First-principles data

DFT-HSE06 run on Mn(CN)2 in P-43m, #215 finished: theoretical Eg = 5.14 eV
DFT-r2SCAN run on BaGe6 in Cmcm, #63 finished: mean atomic volume = 23.1 Å³ per atom; vs lab value: volume = 22.73 Å³/atom (293 K, diffraction)
DFT-r2SCAN run on KNb5O8 in P4/m, #83 finished: net magnetization = 0.00 Bohr magnetons per atom
r2SCAN+rVV10 run on KNa2BN2 in I4/mmm, #139 finished: E_f = -0.68 eV/atom